Calculated properties

tetragonal LaCeMo₂O₈ [I4̄]; HSE06; maximum absolute local magnetic moment on Ce (atomic-sphere integration) 0.96 μB; maximum absolute local magnetic moment on Mo (atomic-sphere integration) 0.46 μB
tetragonal Cs₂HgPdCl₆ [I4/mmm]; r²SCAN+rVV10; G 11.6 GPa; Young's modulus (Y) 29.6 GPa; Poisson ratio (ν) 0.28; crystallographic density Dx 4.51 g/cm3; incompressibility K 22.4 GPa; universal elastic anisotropy (AU) 1.1
CaAu8 [I4/mmm]; r²SCAN; mean atoms-in-molecules (AIM) basin volume for Ca 11.4 Å³; mean atoms-in-molecules (AIM) basin volume for Au 19.2 Å³
Sr9Ge3N2 [P-3m1]; r²SCAN; calculated band gap 0.00 eV
hexagonal La₄Au₉Al₁₃ [P6̄m2]; r²SCAN (remark: metallic, and in good metals electrons carry most of the heat); Pugh ratio (K/G) 2.28; longitudinal sound velocity vL 4.43 km s⁻¹; S-wave velocity VS 2.33 km s⁻¹; average sound velocity 2.61 km s⁻¹; θD 288 K; minimum lattice thermal conductivity κ_min 0.70 W/mK
monoclinic C₉H₁₁AlN₂ [C2/m]; r²SCAN+rVV10; average Bader charge of N -1.02 e; average Bader charge of H 0.02 e; average Bader charge of Al 2.43 e; average Bader charge of C -0.07 e
orthorhombic SrCaCuO₃ [Imm2]; r²SCAN; Pugh ratio (K/G) 1.79; longitudinal sound velocity vL 6.40 km s⁻¹; S-wave velocity VS 3.62 km s⁻¹; average sound velocity 4.02 km s⁻¹; θD 503 K; minimum lattice thermal conductivity κ_min 1.3 W/mK
Ra2CmMoO6 [I4/mmm]; r²SCAN+U; enthalpy of formation -2.91 eV/atom
monoclinic KAgHgCl₄ [P2₁/m]; r²SCAN+rVV10; mean atomic volume 26.2 Å^3/atom
Sr2Cu3AuGa4 [P-4m2]; r²SCAN; mean atomic volume 19.4 Å^3/atom
Tl2ZnPdF6 [P4/mmm]; HSE06; calculated band gap 3.59 eV
C13H11N [Pc]; r²SCAN+rVV10; calculated band gap 2.45 eV
NaAsP2O8 [C2/m]; r²SCAN; P–O nearest-neighbor distance 1.47 angstrom; As–O nearest-neighbor distance 1.79 angstrom; Na–O nearest-neighbor distance 2.38 angstrom
rhombohedral Mg₂Am₃Sb₃O₁₄ [R3̄m]; r²SCAN shifted to the HSE06 gap; calculated onset energy in excess of the band gap Eg 0.05 eV; E_onset (direct absorption, α = 10/μm) 2.51 eV; α_direct at λ = 589 nm 0.00 per μm; maximum theoretical PV efficiency for a 0.5-micrometer-thick absorber (direct absorption only) 13.8 %
TiRhAl [P-62m]; r²SCAN; unscreened free-electron (Drude) plasma energy 1.62 eV; minimum Drude plasma frequency over polarization directions 1.56 eV; lowest volume plasmon energy Ep 14.42 eV; percentage of solar radiation absorbed by an opaque slab 43 %; visible transmittance T_vis at a film thickness of 10 nm 16 %; width of the energy range where the principal components of Re ε differ in sign 0.00 eV
orthorhombic CaTa₄N₆ [Cmcm]; r²SCAN; enthalpy of formation -1.32 eV/atom
Ti6CoNi5 [C2/m]; r²SCAN; enthalpy of formation -0.36 eV/atom
monoclinic K₂DyBiSe₄ [P2/m]; r²SCAN+rVV10 (remark: 4f levels left out); E_hull 1 meV per atom; crystallographic density Dx 5.44 g/cm3; ΔEf with SOC -1.456 eV/atom
rhombohedral CsRu(SO₄)₂ [R3̄]; r²SCAN; n(Cs 5p) per atom summed over filled states 6.0; normalized first moment of the occupied Cs 5p projected density of states about the VBM -7.31 eV; n(Ru 4d) per atom summed over filled states 6.2; normalized first moment of the occupied Ru 4d projected density of states about the VBM -2.08 eV; n(S 3p) per atom summed over filled states 1.2; normalized first moment of the occupied S 3p projected density of states about the VBM -8.07 eV
Sc6AlSb2 [P-62m]; r²SCAN; net magnetization 0.64 Bohr magnetons per atom
trigonal Sr₂AuIn₆ [P3̄m1]; r²SCAN; real part of the dielectric constant at a wavelength of 633 nm -12; Im(ε) at 633 nm 16
tetragonal Ti₃Cu₄ [I4/mmm]; r²SCAN; mean atoms-in-molecules (AIM) basin volume for Ti 11.8 Å³; mean atoms-in-molecules (AIM) basin volume for Cu 14.9 Å³
Rb2Gd4Cu4S9 [C2/m]; r²SCAN; mean atomic volume 22.2 Å^3/atom [measured: volume 22.10 Å³/atom (diffraction)]
orthorhombic BaCdGa₄O₈ [Imm2]; r²SCAN; enthalpy of formation -2.14 eV/atom